We ran r2SCAN+rVV10 on a (0001) slab of YNaTe$_{2}$ (R$\bar{3}$m, No. 166) and found that its E$_{surf}$ is 0.47 J/m^2. When BeCN$_{2}$ (Pnma, No. 62) is calculated with HSE06, the theoretical direct band gap is 3.33 eV. We ran r²SCAN on a (301) slab of calcium thioaluminate (CaAl$_{2}$S$_{4}$) (Pnma, No. 62) and found that its E$_{surf}$ is 0.53 J/m^2. When a (010) slab of IrRu$_{2}$W (Ama2, No. 40) is calculated with r²SCAN, the WF is 4.96 eV. We ran HSE06 on NbZrBaRbO$_{6}$ (R$\bar{3}$m, No. 166) and found that its theoretical direct band gap is 3.77 eV. When an isolated Cu impurity in W$_{3}$ZrLuC$_{5}$ (Pmn2$_{1}$, No. 31) is calculated with r²SCAN, the enthalpy of solution of Cu is 3.01 eV, the solution enthalpy ΔH$_{sol}$ of Cu at the solid solubility limit is 3.01 eV, the change in supercell volume due to one Cu atom is 10.0 Å3 and the change in heat of solution ΔH$_{sol}$ on going from the elemental reference to saturation is 0.00 eV. We ran r²SCAN on a (0001) slab of Zr$_{6}$Au$_{2}$N$_{5}$ (R$\bar{3}$m, No. 166) (slab: large) and found that its E$_{ad}$ of F using r²SCAN is -0.17 eV. We ran r²SCAN on a (11$\bar{2}$0) slab of 4H-gallium antimonide and found that its E$_{surf}$ is 0.52 J/m^2. We ran r²SCAN on W$_{2}$NiO$_{6}$ (P4$_{2}$/mnm, No. 136) and found that its bulk modulus B$_{0}$ is 235 GPa. We ran r²SCAN on a (10$\bar{1}$0) slab of Pt$_{2}$Ho$_{3}$ (R$\bar{3}$, No. 148) and found that its E$_{surf}$ is 1.14 J/m^2. We ran PBEsol on Hf$_{2}$BaN$_{3}$ (P$\bar{3}$m1, No. 164) and found that its total magnetic moment per atom is 0.00 μB/atom. We ran r²SCAN on a (111) slab of Pt$_{2}$CrMg (P4/mmm, No. 123) (remark: on (111), with the saddle 0.39 eV below the gas) and found that its energy barrier for dissociating gaseous CO$_{2}$ on the surface (r²SCAN) is 0.00 eV. We ran r²SCAN on ThSiPO$_{2}$N$_{3}$ (P2$_{1}$/c, No. 14) and found that its ΔH$_{f}$ is -2.10 eV per atom. When Zr$_{4}$Hg$_{2}$N$_{3}$ (R$\bar{3}$m, No. 166) is calculated with PBEsol, the total magnetic moment per atom is 0.00 μB/atom. We ran HSE06 on CaMn3GaAl7Te16 (P1) and found that its average volume per atom is 33.0 Å³/atom. We ran r²SCAN on HfSnO3 (P21/c) and found that its modulus of rigidity (G) is 48 GPa and its elastic modulus is 115 GPa. We ran HSE06 on PtTi9O20 (I-4) and found that its theoretical energy band gap is 3.21 eV. We ran r²SCAN on a (010) slab of ordered Sn$_{0.1}$Si$_{0.9}$ (Cc, No. 9) and found that its E$_{surf}$ is 1.49 J/m^2. When Ga$_{3}$Co$_{3}$Ge (R$\bar{3}$m, No. 166) is calculated with r²SCAN, the total magnetic moment per atom is 0.24 μB/atom. We ran r²SCAN on calcium zirconate (CaZrO$_{3}$) (R3c, No. 161) and found that its average volume per atom is 13.2 Å³/atom. In the lab, CaZrO3 (Pm-3m) shows a volume of 12.99 Å³/atom (diffraction). We ran HSE06 on ordered LuScGa$_{0.25}$Al$_{1.75}$O$_{6}$ (I4$_{1}$/a, No. 88) and found that its electronic dielectric constant is 3.53, its frequency of the softest optical mode at the Brillouin-zone center is 41 cm-1 and its maximum zone-center phonon frequency with LO-TO splitting is 868 cm-1. We ran r²SCAN on Hf9Hg5C8 (C2/m) and found that its average volume per atom is 15.7 Å³/atom. We ran r²SCAN on VSr$_{3}$O$_{4}$N (P2$_{1}$/c, No. 14) and found that its ρ$_{calc}$ is 4.68 g/cm³, its energy relative to competing phases is -23 meV atom⁻¹ and its cohesive energy is 5.62 eV per atom. We ran r²SCAN on Y4HfNb2O12 (C2/m) and found that its average volume per atom is 12.9 Å³/atom. We ran vdW-DF-cx on Ba5CuAs3 (P63/mcm) and found that its total magnetic moment per atom is 0.00 μB/atom. When a (10$\bar{1}$7) slab of GST124 (GeSb$_{2}$Te$_{4}$) (R3m, No. 160) is calculated with r2SCAN+rVV10 (remark: may be polar), the E$_{surf}$ is 0.40 J/m^2. We ran r²SCAN on Ti$_{5}$CN$_{3}$ (P1, No. 1) and found that its total magnetic moment per atom is 0.00 μB/atom. When Ca15Pd(O2)16 (I4/mmm) is calculated with HSE06, the theoretical energy band gap is 2.07 eV. When a (11$\bar{2}$0) slab of ordered LaGa$_{0.5}$Al$_{0.5}$O$_{3}$ (R$\bar{3}$, No. 148) is calculated with r²SCAN, the E$_{surf}$ is 1.32 J/m^2. We ran the RPA on parting layers (on PBEsol's orbitals, with r2SCAN+rVV10's spacing and relaxation) on CdSnO$_{4}$H$_{2}$ (C2/m, No. 12) and found that its exfoliation energy per unit area at the RPA level is 51.6 meV/Å^2. We ran r2SCAN+rVV10 on MnCsSe$_{2}$ (C2/c, No. 15) and found that its average volume per atom is 32.1 Å³/atom. When weberite-type TaY$_{3}$O$_{7}$ (C222$_{1}$, No. 20) is calculated with r²SCAN, the modulus of rigidity (G) is 87 GPa and the elastic modulus is 218 GPa.